Simulation summary

Q: What does GGA-PBE give for monoclinic NbTaSc2O8 in P2, No. 3?
A: The electron effective mass m* is 2.00 m_e.

Task: estimate the r²SCAN result for CuNbO3 in R-3.
Answer: electron effective mass m* 2.50 m_e

Task: estimate the GGA-PBEsol result for trigonal TiCo in P-3m1, No. 164.
Answer: near-Fermi-level density of states (DOS, window half-width ≈ 0.2 eV) 1.353 states/eV per atom, spin polarization near the Fermi level -41.68 % and largest local magnetic moment (spin contribution) 1.809 μ_B

Task: estimate the GGA-PBE result for tetragonal Sc3Y2N5 in I4/mmm, No. 139.
Answer: calculated energy gap 0.00 eV

Q: What does GGA-PBE give for NiS in Fm-3m (+1.5% uniaxial strain along [111])?
A: The calculated energy gap is 0.00 eV.
Measurements on unstrained NiS (hexagonal NiAs-type, low-temperature phase, P63/mmc) find a band gap of 0.15 eV (single crystal, optical reflectivity).

Task: estimate the PET-OMat-S (machine-learned potential) result for α-quartz silica in P3121, No. 152 ((11-20) in-plane biaxial strain of +2%).
Answer: energy relative to the unstrained structure 3.376 meV/atom and direction-averaged in-plane stress σ_ip (positive for tension) 2.039 GPa

Task: estimate the PET-MAD-S 1.6+D3(BJ) (machine-learned potential) result for hexagonal GaInTe3 in P63/mmc, No. 194 (remark: without LO-TO splitting).
Answer: highest-frequency Γ mode without LO–TO splitting 219 cm⁻¹

Task: estimate the GGA-PBE result for CuCr4FeS8 in F-43m.
Answer: volume per atom 17.2 Å^3/atom
In experiments on it, the volume is 17.36 Å³/atom (diffraction).

Task: estimate the DFT-LDA result for orthorhombic SnZnCd3Pt3 in Pmm2, No. 25.
Answer: length of lattice vector a 4.355 Å, lattice parameter b 5.898 Å, cell length c 5.250 Å, mass density 13.63 g cm⁻³ and mean NN distance 2.757 Å

Q: What does GGA-PBEsol give for Ba2TaRuO6 in P4/mmm (-2% uniaxial strain along [100])?
A: The net spin moment is 0.05 μB/atom.

Q: What does SCAN give for cubic perovskite lanthanum aluminate (+2% axial strain along [110] at fixed cross-section) (remark: doubtful)?
A: The directionally averaged hole effective mass (harmonic mean) is 0.931 m_e.

Q: What does PBE+U+D3(BJ) give for monoclinic CuNa2Si2O6 in P21/c, No. 14 (remark: doubtful)?
A: The electron effective mass m* is 7.32 m_e.

Task: estimate the GGA-PBE result for monoclinic ordered ReS1.5Se0.5 in Pm, No. 6 (lattice fixed to that of W2S3Se).
Answer: near-Fermi-level density of states (DOS, window half-width ≈ 0.4 eV) 0.395 states/eV per atom

Q: What does GGA-PBE give for Zn4As2S in P3m1?
A: The near-Fermi-level density of states (DOS, window half-width ≈ 0.2 eV) is 0.085 states/eV per atom.

Task: estimate the GGA-PBE result for monoclinic TiZrHf2N4 in Cm, No. 8 ((001) in-plane biaxial strain of -1.6%).
Answer: length of lattice vector a 10.36 Å, lattice parameter b 3.130 Å, cell length c 5.583 Å, mass density 10.29 g cm⁻³, mean NN distance 2.203 Å and shortest Zr–neighbor distance in the first coordination shell 2.234 Å

Task: estimate the GGA-PBEsol result for fluorite thorium dioxide.
Answer: directionally averaged hole effective mass (harmonic mean) 1.189 m_e

Q: What does mBJ give for orthorhombic Sc2AlN3 in Immm, No. 71?
A: The calculated energy gap is 1.48 eV.

Q: What does optB86b-vdW give for Co2Ni2GeSi3 in Pm (-1% biaxial strain in the (001) plane)?
A: The near-Fermi-level density of states (DOS, window half-width ≈ 0.2 eV) is 0.365 states/eV per atom, the energy relative to the unstrained structure is 2.416 meV/atom and the direction-averaged in-plane stress σ_ip (positive for tension) is -3.119 GPa.

Q: What does PBE+D3(BJ) give for chalcopyrite copper gallium diselenide?
A: The calculated lowest direct band-gap energy E_dir is 0.164 eV.
In experiments on it, the band gap is 1.63 eV (chalcopyrite, 298 K).

Q: What does PET-OMAD-S (machine-learned potential) give for trigonal TiO2 (titanium dioxide) in P3121, No. 152?
A: The volume per atom is 19.6 Å^3/atom.
In experiments on TiO2 (P42/mnm), the volume is 10.39 Å³/atom (300 K, diffraction).

Task: estimate the PBE0@PBE result for monoclinic Ag7LiO4 in C2/m, No. 12 ((100) in-plane biaxial strain of +3%).
Answer: calculated energy gap 1.86 eV

Q: What does r²SCAN give for a sheet of MgCdBr4?
A: The EA is 3.46 eV.

Task: estimate the GGA-PBEsol result for zinc-blende CdS in F-43m.
Answer: ν (Hill average) 0.369, aggregate compressional wave velocity V_P 4.185 km/s, polycrystalline transverse sound velocity 1.905 km/s and elastic-constant Debye temperature T_D 219.2 K
Experimentally, CdS (P63mc) has a Poisson's ratio of 0.38 and a longitudinal speed of sound of 4.5 km/s (single crystal, 300 K, piezoelectrically active mode). Experimentally, CdS (hexagonal, P63mc) has a Debye temperature of 215 K. Experimentally, CdS (hexagonal, point group 6mm, P63mc) has a transverse speed of sound of 1800 m/s (single crystal, shear mode).

Q: What does GGA-PBE give for monoclinic Ag2CO3 (silver carbonate) in C2/m, No. 12?
A: The ΔH_f is -0.68 eV/atom.
When Ag2CO3 (P21/m) is measured, the formation enthalpy is -505.8 kJ/mol, or -0.8737 eV/atom (298 K).